Simulation summary

Task: estimate the r2SCAN+rVV10 result for Th2(CN2)N2 (space group C2/m).
Answer: shear modulus of elasticity 19.5 GPa and modulus of elasticity in tension 52.3 GPa

Task: estimate the r2SCAN+rVV10 result for CoCl2 (space group Pnnm).
Answer: calculated lowest direct bandgap 1.45 eV
Measurements on CoCl2 (R-3m) find an optical gap of 3.35 eV (single crystal, charge-transfer absorption edge).

Q: What does r²SCAN give for RbAg3O2 (space group Cccm)?
A: The ΔEf is -0.47 eV/atom.

Task: estimate the r²SCAN result for YNi8BeSi4 (space group I4/mcm).
Answer: V/N 11.7 Å^3/atom

Task: estimate the r2SCAN+rVV10 result for Cs2AgUCl6 (space group Fm-3m).
Answer: density 4.31 g/cm³, energy above the convex hull of competing phases 113 meV per atom and E_coh 3.89 eV/atom

Task: estimate the r2SCAN+rVV10 result for La2PdSe4 (space group P2_1/c).
Answer: net spin moment 0.00 μB/atom

Q: What does r²SCAN give for LuNi4P2 (space group P4_2/mnm)?
A: The ΔEf is -0.86 eV/atom.

Q: What does r²SCAN give for Fe2SbO6 (space group C2/m)?
A: The ΔEf is -1.43 eV/atom.

Q: What does HSE06 give for Tl2HfO3 (space group Cmcm)?
A: The calculated bandgap is 2.86 eV.

Q: What does r²SCAN give for Ag2SrSiS4 (space group I-42m)?
A: The high-frequency dielectric constant ε∞ (r2SCAN) is 5.81.

Task: estimate the r²SCAN result for CsMnO3 (space group Pbcm).
Answer: ΔEf -1.79 eV/atom

Task: estimate the r²SCAN result for Cs3InSn4 (space group Cmcm).
Answer: density 4.17 g/cm³ and E_coh 2.50 eV/atom

Q: What does GGA-PBE give for LaTaON2 (space group Pna2_1)?
A: The net spin moment is 0.00 μB/atom.

Task: estimate the r²SCAN result for PdTl6Pb (space group I4/m).
Answer: density 11.31 g/cm³, energy above the convex hull of competing phases 44 meV per atom, E_coh 2.45 eV/atom and total density of states (TDOS) at EF 0.54 per eV per atom

Q: What does r2SCAN+U+rVV10 give for ZnCo2MnO4 (space group Pmn2_1)?
A: The largest local moment is 3.98 Bohr magnetons, the magnetization is 0.12 T and the lowest energy among non-FM spin configurations, referenced to FM is -83 meV per magnetic atom.

Task: estimate the r²SCAN result for Y2BiAs (space group I4_1/amd).
Answer: density 6.80 g/cm³, energy above the convex hull of competing phases 62 meV per atom, E_coh 4.76 eV/atom and total density of states (TDOS) at EF 0.10 per eV per atom

Q: What does r²SCAN give for Pt4Sb5As3 (space group R3)?
A: The ΔEf is -0.52 eV/atom.

Q: What does r2SCAN+rVV10 give for BaLaTl2 (space group Fm-3m)?
A: The V/N is 34.0 Å^3/atom.

Q: What does r2SCAN+rVV10 give for Rb2NaGaP2 (space group Ibam)?
A: The calculated lowest direct bandgap is 1.82 eV.

Q: What does GGA-PBE give for ErNi2Ge2 (space group I4/mmm)?
A: The density is 8.89 g/cm³, the energy above the convex hull of competing phases is -37 meV per atom and the total density of states (TDOS) at EF is 0.65 per eV per atom.

Task: estimate the r²SCAN result for NaSi (space group C2/c) (no spin).
Answer: density 1.79 g/cm³ and E_coh 2.94 eV/atom

Q: What does HSE06 give for Sr2Re6S11 (space group R-3c)?
A: The calculated lowest direct bandgap is 2.23 eV.

Task: estimate the r²SCAN result for GdV2Fe4Ga6 (space group Immm).
Answer: density 7.66 g/cm³, energy above the convex hull of competing phases 71 meV per atom, E_coh 4.03 eV/atom and total density of states (TDOS) at EF 0.50 per eV per atom

Q: What does GGA-PBE give for Na2BaSn (space group Pmmn)?
A: The V/N is 36.5 Å^3/atom.